Formula  Symmetry  System  Functional  Remark  Result  experiment
Nb4Mo  I4/m  (001) biaxial strain, ε = +1%  HSEsol  -  near-Fermi-level density of states (DOS, window half-width ≈ 0.2 eV) 0.882 states/eV per atom  -
Ta3Si  I4/mmm  -  HSE06  -  near-Fermi-level density of states (DOS, window half-width ≈ 0.2 eV) 0.628 states/eV per atom  -
Hf3NbCN3  Immm  on the lattice of Hf3ZrCN3  PBEsol  -  near-Fermi-level density of states (DOS, window half-width ≈ 0.2 eV) 0.297 states/eV per atom  -
MnFe2Ge3  Cmmm  -  HSE06  -  near-Fermi-level density of states (DOS, window half-width ≈ 0.2 eV) 0.304 states/eV per atom; degree of spin polarisation around E_F 0.96 %; highest spin magnetic moment among all atomic sites 3.698 μ_B  -
LaCoIrGe2  I-4m2  -  HISS  -  near-Fermi-level density of states (DOS, window half-width ≈ 0.2 eV) 0.229 states/eV per atom  -
CaNiCuSi2  I-4m2  -  HSE06  -  near-Fermi-level density of states (DOS, window half-width ≈ 0.2 eV) 0.361 states/eV per atom; arithmetic mean of the Voigt and Reuss shear moduli 58.19 GPa; VRH-averaged elastic modulus E 147.4 GPa; C11 191.8 GPa; C12 45.07 GPa; C13 74.24 GPa  -
Mg4LaY  F-43m  (110) biaxial strain, ε = -3%  HSE06  -  near-Fermi-level density of states (DOS, window half-width ≈ 0.2 eV) 0.757 states/eV per atom; energy difference ΔE with respect to the unstrained lattice 13.21 meV atom⁻¹; direction-averaged in-plane stress σ_ip (positive for tension) -2.593 GPa  -
VFeB2  Amm2  at 10 gigapascals  r²SCAN  -  near-Fermi-level density of states (DOS, window half-width ≈ 0.2 eV) 0.428 states/eV per atom; average v_F 3.391 10⁵ m/s; degree of spin polarisation around E_F -4.21 %; highest spin magnetic moment among all atomic sites 1.965 μ_B  -
Sc3IrRh2Ga3  P-62m  -  r²SCAN  doubtful  near-Fermi-level density of states (DOS, window half-width ≈ 0.2 eV) 0.573 states/eV per atom  -
CoNi2IrAl4  Pmmm  -  r2SCAN+rVV10  -  near-Fermi-level density of states (DOS, window half-width ≈ 0.2 eV) 0.444 states/eV per atom  -
Co3Ni  Pm-3m  at 3 gigapascals  LDA  -  near-Fermi-level density of states (DOS, window half-width ≈ 0.2 eV) 1.073 states/eV per atom; average v_F 2.881 10⁵ m/s; degree of spin polarisation around E_F -66.33 %; highest spin magnetic moment among all atomic sites 1.584 μ_B  -
ordered ZrTiGe0.5Si0.5  P4mm  -  PBEsol  -  near-Fermi-level density of states (DOS, window half-width ≈ 0.2 eV) 0.863 states/eV per atom; arithmetic mean of the Voigt and Reuss shear moduli 70.03 GPa; VRH-averaged elastic modulus E 180.1 GPa; C11 189.1 GPa; C12 131.8 GPa; C13 83.20 GPa  -
1T-palladium ditelluride  -  +1% uniaxial deformation along [11-20]  HSE06  -  near-Fermi-level density of states (DOS, window half-width ≈ 0.2 eV) 0.382 states/eV per atom; average v_F 7.022 10⁵ m/s; energy difference ΔE with respect to the unstrained lattice 0.694 meV atom⁻¹; stress along the uniaxial loading direction (positive for tension) 0.956 GPa  -
LaMn2Si2  I4/mmm  -  TM  -  near-Fermi-level density of states (DOS, window half-width ≈ 0.2 eV) 0.623 states/eV per atom; degree of spin polarisation around E_F -23.59 %; highest spin magnetic moment among all atomic sites 2.024 μ_B  ordered moment = 2.4 μB (for Mn, 2 K, neutron diffraction)
Sc2HfO2  Immm  -  AM05  -  near-Fermi-level density of states (DOS, window half-width ≈ 0.2 eV) 0.575 states/eV per atom  -
rocksalt hafnium(IV) carbide  -  +1.5% uniaxial deformation along [110]  HSE06  -  near-Fermi-level density of states (DOS, window half-width ≈ 0.2 eV) 0.098 states/eV per atom; energy difference ΔE with respect to the unstrained lattice 3.784 meV atom⁻¹; stress along the uniaxial loading direction (positive for tension) 6.616 GPa  -
Mn3Pt  Pm-3m  -  AM05  -  near-Fermi-level density of states (DOS, window half-width ≈ 0.2 eV) 1.281 states/eV per atom; average v_F 3.342 10⁵ m/s; degree of spin polarisation around E_F 15.30 %; highest spin magnetic moment among all atomic sites 0.511 μ_B  ordered moment = 3 μB (for Mn, give or take 0.3, at 77 K, by neutron diffraction, on a powder)
HfZrMoAu  F-43m  -  optB88-vdW  -  near-Fermi-level density of states (DOS, window half-width ≈ 0.2 eV) 0.765 states/eV per atom; average v_F 4.304 10⁵ m/s  -
Mn2CoIn  F-43m  -  LDA  not the ground state  near-Fermi-level density of states (DOS, window half-width ≈ 0.2 eV) 0.861 states/eV per atom; average v_F 2.705 10⁵ m/s; degree of spin polarisation around E_F -37.31 %; highest spin magnetic moment among all atomic sites 3.298 μ_B  -
TiPtCu2  P4/mmm  -  r²SCAN  -  near-Fermi-level density of states (DOS, window half-width ≈ 0.2 eV) 1.243 states/eV per atom; average v_F 2.495 10⁵ m/s; Drude ħω_p (rms average over x, y and z) 4.723 eV; ħω_p,ab 4.925 eV; c-axis Drude plasma frequency 4.292 eV; ρ × λ (directional average) 7.423 10⁻¹⁶ Ω m²  -
Nb4AuZnC2  P-6m2  in the unit cell of Nb4AuAlC2  HSE06  -  near-Fermi-level density of states (DOS, window half-width ≈ 0.2 eV) 0.443 states/eV per atom  -
ZrMo2NbN4  P4/mmm  -  HSE06  -  near-Fermi-level density of states (DOS, window half-width ≈ 0.2 eV) 0.482 states/eV per atom  -
BaTiMnAs2O  Pmmm  -  r²SCAN  -  near-Fermi-level density of states (DOS, window half-width ≈ 0.2 eV) 0.454 states/eV per atom; degree of spin polarisation around E_F -5.87 %; highest spin magnetic moment among all atomic sites 3.606 μ_B  -
Sc2O  P6_3mc  -  r2SCAN+D3(BJ)-ATM  -  near-Fermi-level density of states (DOS, window half-width ≈ 0.2 eV) 0.875 states/eV per atom  -
YZrTe  P4/nmm  on the lattice of ScZrTe  mBEEF  -  near-Fermi-level density of states (DOS, window half-width ≈ 0.2 eV) 0.506 states/eV per atom  -
Rh3Pd  I4/mmm  -  BEEF-vdW  -  near-Fermi-level density of states (DOS, window half-width ≈ 0.2 eV) 1.721 states/eV per atom; average v_F 3.121 10⁵ m/s; Drude ħω_p (rms average over x, y and z) 6.497 eV; ħω_p,ab 6.922 eV; c-axis Drude plasma frequency 5.549 eV; ρ × λ (directional average) 4.863 10⁻¹⁶ Ω m²  -
HfCo5  Cmmm  -  HSEsol  doubtful: the run may have ended in a false, metastable or unconverged electronic or spin state  near-Fermi-level density of states (DOS, window half-width ≈ 0.2 eV) 0.360 states/eV per atom; degree of spin polarisation around E_F -57.47 %; highest spin magnetic moment among all atomic sites 1.869 μ_B  -
Nb2VZn  P4/mmm  -  r²SCAN  -  near-Fermi-level density of states (DOS, window half-width ≈ 0.2 eV) 0.834 states/eV per atom; average v_F 3.365 10⁵ m/s  -
SrPt2Hg3  P6/mmm  +2.25% shear strain between [0001] and [11-20]  BLYP  -  near-Fermi-level density of states (DOS, window half-width ≈ 0.2 eV) 0.411 states/eV per atom; energy difference ΔE with respect to the unstrained lattice 0.747 meV atom⁻¹; shear stress 0.401 GPa  -
RhNiP  P4/nmm  -  PBEsol  -  near-Fermi-level density of states (DOS, window half-width ≈ 0.2 eV) 0.135 states/eV per atom; Drude ħω_p (rms average over x, y and z) 3.230 eV; ħω_p,ab 3.345 eV; c-axis Drude plasma frequency 2.987 eV; ρ × λ (directional average) 30.14 10⁻¹⁶ Ω m²; ρλ perpendicular to the c-axis 27.66 10⁻¹⁶ Ω m²  -
La2PtNiB2N2  P-4m2  -  LDA  -  near-Fermi-level density of states (DOS, window half-width ≈ 0.2 eV) 0.392 states/eV per atom  -
BeSe2  C2/m  -  PBEsol+D3(BJ)  -  near-Fermi-level density of states (DOS, window half-width ≈ 0.2 eV) 0.218 states/eV per atom; average v_F 4.470 10⁵ m/s  -